Simulation summary

In experiments on unstrained Si (Cmcm), the smallest direct gap is 1.51 eV (single crystal, optical absorption). When open-framework Si (Si24) (uniaxial strain ∥ [010]: +1.6%, transverse dimensions constant) is calculated with DFT-PBEsol, the calculated Eg (direct) is 0.527 eV.
When CF5NS2 [P-1] (at 4 GPa) is calculated with HSE06+D3(BJ), the calculated Eg (direct) is 4.484 eV.
When GaInS2Se [Cm] ((001) plane strained biaxially by +2.25%, remaining dimensions unchanged) is calculated with HLE17, the calculated Eg (direct) is 1.000 eV.
We ran DFT (LDA) on In2BP3 [I-4m2] and found that its calculated Eg (direct) is 0.272 eV.
When La2ZnTiO6 (P21/c) is measured, the band gap is 3.9 eV (powder, diffuse reflectance). We ran PBEsol+U on La2ZnTiO6 [R-3] and found that its calculated Eg (direct) is 3.555 eV.
When ReK2RbO4 [I-4] (-1.6% (001) biaxial strain) is calculated with LC-ωPBE, the calculated Eg (direct) is 9.249 eV, the total energy per atom referenced to zero strain is 2.237 meV atom⁻¹ and the direction-averaged in-plane stress σip (positive for tension) is -1.150 GPa.
We ran r2SCAN-L on GePtO4 [I41md] and found that its calculated Eg (direct) is 1.020 eV.
We ran DSH on Bi2STeCl2 [P3m1] (+2% strain applied along the [0001] axis) and found that its calculated Eg (direct) is 1.949 eV.
We ran PBE0 on Al5P2As3 [I-4m2] (+2% (110) biaxial strain) and found that its calculated Eg (direct) is 2.872 eV.
As measured, unstrained BeSe (zincblende, F-43m) has a smallest direct gap of 5.5 eV (direct gap at zone centre). We ran DFT-HSE06 on wurtzite BeSe (-1.5% (11-20) biaxial strain) and found that its calculated Eg (direct) is 4.875 eV.
In the lab, unstrained CdS (wurtzite, P63mc) shows a band gap of 2.42 eV (at Γ). When NaCl-type CdS ((111) plane strained biaxially by +3%, remaining dimensions unchanged) is calculated with DFT-HSE06, the calculated Eg (direct) is 2.191 eV.
We ran DFT-r2SCAN on AuRb2H5 [I4mm] (+3.6% (001) biaxial strain) and found that its calculated Eg (direct) is 1.979 eV.
When B7NSb6 [I-4m2] is calculated with DFT-HSE06 (remark: doubtful), the calculated Eg (direct) is 0.300 eV.
When ZnTe (F-43m) is measured, the band gap is 2.26 eV. When sphalerite ZnTe is calculated with QSGW, the calculated Eg (direct) is 2.933 eV.
When Sb4O2S2TeSe [Cm] (-2% strain applied along the [010] axis) is calculated with GW (G0W0 from r2SCAN), the calculated Eg (direct) is 1.164 eV.
We ran DFT-r2SCAN on Al3GaP2Sb2 [R3m] (remark: doubtful: the gap is so narrow that the bands may be crossed or inverted) and found that its calculated Eg (direct) is 0.136 eV.
We ran DD-RSH-CAM on TaBa2CsO5 [Immm] (in the unit cell of RbBa2TaO5) and found that its calculated Eg (direct) is 6.011 eV.
When MgZrIrIn [F-43m] (-1.5% uniaxial strain along [110]) is calculated with HISS, the calculated Eg (direct) is 1.952 eV.
When Zn2CdMgS4 [I-42m] is calculated with DFT-HSE06, the calculated Eg (direct) is 3.227 eV.
When PbOsVLi [F-43m] is calculated with DFT (LDA) (remark: doubtful: the gap is so narrow that the bands may be crossed or inverted), the calculated Eg (direct) is 0.718 eV.
When Ga2In4P3Sb3 [Pmm2] is calculated with DFT-HSE06, the calculated Eg (direct) is 0.398 eV and the hole effective mass mh* harmonically averaged over directions is 0.098 m_e.
When Ga3In2P3Se3 [Pmm2] is calculated with DD-r2SCANH, the calculated Eg (direct) is 1.518 eV.
Experimentally, unstrained GeO2 (rutile, P42/mnm) has a band gap of 4.68 eV. We ran WC on β-cristobalite-type GeO2 [I-42d] ((001) plane strained biaxially by +3%, remaining dimensions unchanged) and found that its calculated Eg (direct) is 3.837 eV.
When AlAuScLi [F-43m] is calculated with SCAN0, the calculated Eg (direct) is 2.240 eV.
In experiments on MgSe (zinc blende, F-43m) at ambient pressure, the band gap is 4.05 eV (300 K). When NaCl-type MgSe (under an applied pressure of 3 GPa) is calculated with TASK, the calculated Eg (direct) is 5.428 eV.
When SO2 [Ama2] is calculated with DFT-HSE06, the calculated Eg (direct) is 6.362 eV.
We ran vdW-DF-cx on Hf2N2S [P-3m1] (uniaxial strain ∥ [0001]: +2.25%, transverse dimensions constant) and found that its calculated Eg (direct) is 1.997 eV.
We ran revM11 on ZnMg5O6 [P-3m1] and found that its calculated Eg (direct) is 11.49 eV.
When AlSc2YN4 [R-3m] (under an applied pressure of 6 GPa) is calculated with DFT-PBEsol (remark: doubtful: the gap is so narrow that the bands may be crossed or inverted), the calculated Eg (direct) is 1.123 eV.
We ran DFT-r2SCAN on Ba5Te3SSe [Cm] (under +1.8% shear between [001] and [010]) and found that its calculated Eg (direct) is 2.314 eV.
We ran rSCAN on Hg3PbTeSe3 [Cm] and found that its calculated Eg (direct) is 1.122 eV.
In experiments on unstrained MgTe (F-43m), the band gap is 3.5 eV (quoted in the Experimental column of Table 1). We ran DFT-HSE06 on zinc-blende MgTe (uniaxial strain ∥ [110]: +2.4%, transverse dimensions constant) and found that its calculated Eg (direct) is 3.082 eV.